- In2GaAl2Sb5 in No. 160, +0.5% uniaxial strain along [1-100]: DFT (PBE) E_strain 0.127 meV/atom, applied uniaxial stress (σ > 0 for tension) 0.283 GPa
- Ge3As4 in No. 176: DFT (PBE) (remark: doubtful) enthalpy of formation 0.19 eV/atom
- tetragonal perovskite lead titanate, -1.6% uniaxial strain along [001]: DFT (PBE) static dielectric constant ε0 35.2 [lab value: unstrained PbTiO3 (P4mm): static permittivity = 200 (ceramic, approximate)]
- ZrTiN2 in R-3m: DFT (LDA) near-Fermi-level density of states (DOS, window half-width ≈ 0.2 eV) 0.389 states/eV per atom, avg. Fermi velocity vF 6.747 10⁵ m/s
- ordered W0.5Mo1.5N in No. 44, -1.5% biaxial strain in the (001) plane: DFT (PBE) theoretical bandgap energy 0.00 eV
- Ba2ZrTiO6 in No. 123, +2% uniaxial strain along [001], other dimensions held: DFT (r2SCAN) CBM effective mass 0.69 m_e
- tausonite (strontium titanate): DFT (PBEsol) (remark: without LO-TO splitting) highest optical phonon frequency at Γ 533 cm^-1 [lab value: highest zone-centre phonon = 546 cm⁻¹ (cubic perovskite, earlier experimental reports)]
- Li3PS2Se2 in No. 113, Cmm2 order with 29% unlike pairs: PET-OMAD-S (machine-learned potential) K0 26 GPa
- ordered Sn0.5Ge0.5 in No. 186: DFT (PBEsol) cell length a 4.310 Å, unit-cell edge length c 7.085 Å, calculated density 5.575 g/cm³, average nearest-neighbor distance 2.642 Å, shortest Sn nearest-neighbor distance 2.642 Å
- Hf2N2S in P-3m1: DFT (PBE) mean atomic volume 14.5 Å^3/atom
- GaAlSb2 in P-4m2: revPBE+D3(BJ) mean atomic volume 28.5 Å^3/atom
- Pb5Si3C4 in No. 6: PET-OMat-S (machine-learned potential) lowest zone-center optical phonon frequency (negative if imaginary) 29.50 cm^-1
- Ti3V2S2Se8 in No. 156: PBE+D3(BJ) magnetization M 0.12 Bohr magnetons per atom
- monoclinic hafnium oxide, -1% uniaxial strain along [010]: DFT (PBE) CBM effective mass 1.69 m_e
- MnPtSb in F-43m: DFT (PBEsol) lowest zone-center optical phonon frequency (negative if imaginary) 170.8 cm^-1
- VZr3SSe7 in P3m1, on the lattice of HfZr3SSe7: DFT (LDA) near-Fermi-level density of states (DOS, window half-width ≈ 0.4 eV) 0.365 states/eV per atom, spin polarization around the Fermi energy 53.16 %, highest spin moment of any atom 1.254 μ_B
- AgLaTa2O7 in No. 123: DFT (PBEsol) theoretical bandgap energy 1.69 eV
- Pt5TlSi in No. 123, +0.75% biaxial strain in the (001) plane: DFT (PBE) near-Fermi-level density of states (DOS, window half-width ≈ 0.2 eV) 0.487 states/eV per atom
- HfSiO4 (hafnium silicate) in No. 14: DFT (LDA) (remark: doubtful: it includes the strain energy of another functional's geometry) enthalpy of formation -3.40 eV/atom [lab value: HfSiO4 (I41/amd): formation enthalpy = -2050 kJ/mol, or -3.542 eV/atom (powder, 298 K, drop solution calorimetry)]
- WMo2ReS8 in No. 156: DFT (r2SCAN) magnetization M 0.07 Bohr magnetons per atom
- ScGaAl4N6 in No. 8: mBJ theoretical bandgap energy 4.51 eV
- TiNb3Ir8 in No. 115: DFT (LDA) (remark: doubtful: it includes the strain energy of another functional's geometry) enthalpy of formation -0.20 eV/atom
- Li4Cl3Br in Cmmm, -3% uniaxial strain along [100]: DFT (PBE) (remark: without LO-TO splitting) highest optical phonon frequency at Γ 402 cm^-1
- polarite (BiPd): DFT (PBEsol) mean atomic volume 21.2 Å^3/atom [lab value: volume = 20.90 Å³/atom (diffraction)]